Calculated properties

According to sX-LDA, cubic ZnSe (shear strain of +2.25% between the [110] and [001] directions) has a calculated band gap of 2.23 eV. Experimentally, unstrained ZnSe (zincblende, F-43m) has a band gap of 2.82 eV (direct).
At the PBEsol level, Sr$_6$SnGeO$_2$ in Fm$\bar{3}$m shows a volume of 25.8 Å³/atom.
At the r2SCAN level, Cd$_2$BeSSe$_2$ in P3m1 shows an electron effective mass of 0.16 m_e.
According to r2SCAN, ThSi2-type YSi2 in I41/amd has a volume of 19.2 Å³/atom. In the lab, YSi2 (P6/mmm) shows a volume of 17.71 Å³/atom (diffraction).
At the PBEsol level, CaY$_2$Pt$_3$ in P4/mmm (in the unit cell of CaSc$_2$Pt$_3$) shows a density of states within about 0.2 eV of the Fermi level of 0.427 states/eV per atom, a Drude plasma energy (mean over directions) of 6.684 eV, a Drude plasma energy (in the basal plane) of 6.658 eV, a Drude plasma energy (along c) of 6.736 eV, a resistivity times mean free path, ρλ (mean over directions) of 9.864 10⁻¹⁶ Ω m² and a resistivity times mean free path, ρλ (in the basal plane) of 9.854 10⁻¹⁶ Ω m².
According to rMS-RPBEl, GaB$_2$Sb$_3$ in P3m1 has a density of states within about 0.2 eV of the Fermi level of 0.098 states/eV per atom.
At the PBEsol level, Ca$_2$PtBi$_3$ in R32 shows a volume of 28.3 Å³/atom.
According to N12, CoNiGe2 in Pmc21 (remark: doubtful: it relaxed to a cell whose proportions differ from the given one's by over 8%) has a calculated band gap of 0.00 eV.
At the LDA level, Au2In2Sb in P-3m1 (-4.5% uniaxial strain along [11-20]) shows a density of states within about 0.2 eV of the Fermi level of 0.378 states/eV per atom, an energy relative to the unstrained cell of 1.824 meV/atom and a uniaxial stress, positive in tension of -0.739 GPa.
At the PET-OMat-S (machine-learned potential) level, Fe$_2$CoMn$_3$ in P2/m (remark: not the ground state) shows a lowest optical phonon at the zone centre (negative if imaginary) of 118.1 cm⁻¹.
According to PBEsol, AlB2P3 in P3m1 (at 8 GPa) has a volume of 13.3 Å³/atom.
At the PBEsol level, Cu$_2$HgGeS$_3$Te in Cm shows an elastic Debye temperature of 247.3 K.
At the r²SCAN+D3(BJ) level, NSe$_2$O in P$\bar{1}$ (remark: doubtful) shows a hole mass (harmonic mean over directions) of 2.360 m_e.
At the PBEsol+DMFT level, NiN in F$\bar{4}$3m shows a largest lasting moment of a d shell in the paramagnet of 0.144 μB, a largest instantaneous moment of a d shell of 1.277 μB and a mass enhancement of the quasiparticles of 1.287.
At the HISS level, Co3NiMn4 in Im-3m shows a density of states within about 0.2 eV of the Fermi level of 0.615 states/eV per atom, a spin polarisation near the Fermi level of -64.98 % and a largest spin moment on one atom of 4.139 μB.
According to r2SCAN, ZnInPS in R3m (in the unit cell of ZnGaPS) has a lowest optical phonon at the zone centre (negative if imaginary) of 41.40 cm⁻¹, a mean electronic relative permittivity of 7.149 and a long-wavelength refractive index (mean over directions) of 2.674.
According to PET-MAD-S 1.6 (machine-learned potential), CaMg$_2$P$_2$ in P$\bar{3}$m1 has a shear modulus (Hill average) of 45.83 GPa, a Young's modulus (Hill average) of 108.1 GPa, an elastic constant C11 of 124.8 GPa, an elastic constant C12 of 32.93 GPa, an elastic constant C13 of 25.29 GPa and an elastic constant C33 of 95.46 GPa.
At the r2SCAN level, CoAl5 in I4/mcm shows a resistivity at 300 K of 39.5 μΩ cm.
At the r2SCAN level, Sc2RuIn in P4/mmm (at 3 GPa) shows a change in volume of -2.803 %.
According to LDA, NaHSe in P2$_1$/m (remark: without LO-TO splitting) has a highest zone-center phonon of 2154 cm-1.
According to evGW@r²SCAN, Ba$_2$GaVO$_6$ in Fm$\bar{3}$m (in the unit cell of Ba$_2$GaTaO$_6$) has a calculated band gap of 3.44 eV.
At the HSE06 level, orthorhombic PdSi (under biaxial strain of -3.6% in the (100) plane, other dimensions fixed) shows a density of states within about 0.2 eV of the Fermi level of 0.202 states/eV per atom, an energy relative to the unstrained cell of 52.27 meV/atom and a mean in-plane stress, positive in tension of -17.46 GPa.
According to revTPSS, NaGaGeO$_4$ in I$\bar{4}$ has an electron effective mass of 0.41 m_e.
According to r2SCAN, NaGeP in P3m1 has an electron effective mass of 0.27 m_e.